Computed values

DFT (r2SCAN) run on Rb3AlO3 [#12] finished: calculated E_g (direct) = 3.42 eV
DFT (r2SCAN) run on La2Cu2O5 [#12] finished: calculated E_g (direct) = 1.20 eV
DFT (r2SCAN) run on natroxalate (Na2C2O4) finished: calculated E_g (direct) = 3.86 eV
DFT (r2SCAN) run on LiPrO2 [P21/c] (remark: 4f levels left out) finished: calculated E_g (direct) = 4.28 eV
r²SCAN+U run on BaCoSiO4 [#173] finished: calculated E_g (direct) = 3.60 eV
r²SCAN+rVV10 run on GeBr2F10 [#14] finished: calculated E_g (direct) = 3.65 eV
DFT (r2SCAN) run on Ca2Bi2O5 [P21/c] finished: calculated E_g (direct) = 2.35 eV, calculated energy gap including spin-orbit interaction = 2.20 eV
DFT (r2SCAN) run on AgAsTeO6 [#163] finished: calculated E_g (direct) = 0.86 eV, calculated energy gap including spin-orbit interaction = 0.81 eV
DFT (r2SCAN) run on Ga2GeO5 [#63] finished: calculated E_g (direct) = 3.63 eV
DFT (r2SCAN) run on Bi2Cu(SeO3)4 [#14] finished: calculated E_g (direct) = 1.84 eV, calculated energy gap including spin-orbit interaction = 1.74 eV
r²SCAN+rVV10 run on 6H-CdI2 [#156] finished: calculated E_g (direct) = 2.86 eV, calculated energy gap including spin-orbit interaction = 2.37 eV [lab value: CdI2 (P63mc): smallest direct gap 3.8 eV (at an unstated temperature, by optical reflectivity, on a single crystal); CdI2 (phase not stated): band gap 3.48 eV]
DFT (r2SCAN) run on LiCuO2 [C2/m] finished: calculated E_g (direct) = 1.13 eV
DFT (r2SCAN) run on CsAgF3 [I4/mcm] finished: calculated E_g (direct) = 0.24 eV
r²SCAN+rVV10 run on spinel MgSc2Te4 finished: calculated E_g (direct) = 0.74 eV, calculated energy gap including spin-orbit interaction = 0.45 eV
r²SCAN+rVV10 run on Mg(AsF6)2 [#2] finished: calculated E_g (direct) = 6.14 eV
r²SCAN+U run on PdCrSbO6 [#102] finished: calculated E_g (direct) = 0.82 eV, calculated energy gap including spin-orbit interaction = 0.81 eV
r²SCAN+rVV10 run on Tl4SiS4 [#9] finished: calculated E_g (direct) = 2.32 eV, calculated energy gap including spin-orbit interaction = 1.84 eV [lab value: Tl4SiS4 (phase not stated): band gap 2.2 eV]
r²SCAN+rVV10 run on Th3As4 [I-43d] finished: calculated E_g (direct) = 0.61 eV, calculated energy gap including spin-orbit interaction = 0.38 eV [lab value: band gap 0.43 eV (experimental value quoted from the Gmelin handbook), band gap 0.39 eV (experimental value quoted from Schoenes et al.)]
r²SCAN+rVV10 run on BaAg2SnSe4 [I222] finished: calculated E_g (direct) = 0.60 eV, calculated energy gap including spin-orbit interaction = 0.38 eV [lab value: band gap 1.42 eV (298 K, diffuse reflectance)]
r²SCAN+rVV10 run on AgBiO2 [#11] finished: calculated E_g (direct) = 2.13 eV, calculated energy gap including spin-orbit interaction = 1.39 eV
DFT (r2SCAN) run on Ba(XeF2)5(AsF6)2 [Fmmm] finished: calculated E_g (direct) = 3.51 eV, calculated energy gap including spin-orbit interaction = 3.25 eV
DFT (r2SCAN) run on Li6AsS5I [#9] finished: calculated E_g (direct) = 1.75 eV, calculated energy gap including spin-orbit interaction = 1.65 eV
r²SCAN+U run on ScCr(BO3)2 [#148] finished: calculated E_g (direct) = 3.27 eV
DFT (r2SCAN) run on ordered Mg0.2Cd0.8O [#82] finished: calculated E_g (direct) = 0.68 eV